Task: estimate the HSE result for Rb₂CsScF₆ [I4/m].
Answer: theoretical band gap 8.03 eV

Task: estimate the DFT-LDA result for Zr₂SeTe₃ [P3m1].
Answer: volume 27.0 Å³/atom

Q: What does DFT-LDA give for SrCd₂Sb₂ [P3̄m1]?
A: The density of states at the Fermi level is 0.028 states/eV per atom.

Q: What does PW91 give for cubic BaTiO3 [Pm-3m]?
A: The theoretical band gap is 1.75 eV.
Measurements on BaTiO3 (Pm-3m) find a band gap of 3.41 eV (thermal gap from high-temperature equilibrium conductivity (above 600 C), conductivity minimum vs PO2).

Q: What does GGA-PBE give for CdSnO3 [R32]?
A: The volume is 13.3 Å³/atom.

Task: estimate the rSCAN result for InBN₂ [P3m1].
Answer: mean electron mass 0.18 m_e

Q: What does AM05 give for Ba₂ZrHfO₆ [P4/mmm] (lattice fixed to that of Ba₂ZrTiO₆)?
A: The theoretical smallest direct gap is 3.395 eV.

Q: What does PBEsol+D3(BJ) give for β-Si₃N₄ [P6₃/m] (under uniaxial strain of -2% in the [11̄00] direction)?
A: The volume is 10.3 Å³/atom.
In experiments on unstrained Si3N4 (P63/m), the volume is 10.40 Å³/atom (295 K, diffraction).

Task: estimate the GGA-PBEsol result for ScAlN2 [P3m1] (at 5 GPa).
Answer: volume 11.8 Å³/atom

Task: estimate the DFT-LDA result for HfZr₂TiO₈ [Pm] (under uniaxial strain of -0.5% in the [001] direction).
Answer: mean electron mass 1.02 m_e

Q: What does PBE+D3(BJ) give for TiPS3 [R-3] (+2% biaxial strain in the (0001) plane)?
A: The volume is 18.5 Å³/atom.

Q: What does GGA-PBEsol give for NbAlC₂ [P4/mmm]?
A: The density of states within about 0.2 eV of the Fermi level is 0.237 states/eV per atom, the mean Fermi velocity is 4.827 10⁵ m/s, the shear modulus (Hill average) is 159.5 GPa, the Young's modulus (Hill average) is 397.0 GPa, the elastic constant C11 is 496.4 GPa and the elastic constant C12 is 172.5 GPa.

Q: What does GGA-PBEsol give for Ga3PAs2 [Pmm2]?
A: The energy relative to the Pmn21 order is 0.635 meV/atom.

Q: What does GFN1-xTB (tight binding) give for WNbS₄ [P6̄m2] ((0001) in-plane biaxial strain of -0.5%)?
A: The volume is 16.6 Å³/atom.

Q: What does r²SCAN give for a sheet of Sb2Se2Te (+1.5% biaxial strain in its plane) (remark: doubtful)?
A: The ionization energy is 5.67 eV.

Task: estimate the GLLB-SC result for AlGaP₂ [P3m1] ((0001) in-plane biaxial strain of +2%).
Answer: hole mass (harmonic mean over directions) 0.321 m_e

Task: estimate the DFT-LDA result for GeBiSbSe4 [I-4m2] (at 8 GPa).
Answer: volume 23.6 Å³/atom

Q: What does HSEsol give for InN [F4̄3m] ((001) in-plane biaxial strain of -3%)?
A: The theoretical band gap is 0.31 eV.
In the lab, unstrained InN (zincblende, F-43m) shows a band gap of 0.61 eV (direct).

Task: estimate the HSE06@PBE result for smithsonite (ZnCO₃) [R3̄c] ((101̄0) in-plane biaxial strain of +3%).
Answer: theoretical band gap 5.32 eV

Q: What does GGA-PBE give for an isolated sheet of InGaSe₃?
A: The lattice constant a is 3.986 Å, the mean distance to the nearest neighbour is 2.524 Å, the height between the outermost atoms is 6.537 Å, the shortest distance from Ga to its first shell of neighbours is 2.360 Å and the longest distance from Ga to its first shell of neighbours is 2.545 Å.

Task: estimate the GGA-PBEsol result for NbTi₃Si₄ [Pmmm] ((001) in-plane biaxial strain of +2.4%).
Answer: density of states within about 0.2 eV of the Fermi level 0.625 states/eV per atom, energy relative to the unstrained cell 7.838 meV/atom and mean in-plane stress, positive in tension 3.602 GPa

Q: What does GGA-PBE give for AlIn₃Sb₂Bi₂ [Fmm2] (under uniaxial strain of -1% in the [010] direction)?
A: The longest distance from Al to its first shell of neighbours is 2.952 Å and the mean transverse strain is 0.460 %.

Q: What does GGA-PBEsol give for Hf₃ZrC₂N₂ [Pm] (under uniaxial strain of +1% in the [001] direction)?
A: The density of states within about 0.2 eV of the Fermi level is 0.251 states/eV per atom, the energy relative to the unstrained cell is 1.659 meV/atom and the uniaxial stress, positive in tension is 4.475 GPa.

Task: estimate the optB88-vdW result for L11 PtCo.
Answer: density of states within about 0.2 eV of the Fermi level 1.122 states/eV per atom, mean Fermi velocity 3.726 10⁵ m/s, spin polarisation near the Fermi level -67.01 % and largest spin moment on one atom 1.852 μB
In experiments on PtCo (CuAuI type, P4/mmm), the ordered moment is 1.6 μB (for Co, atomically ordered).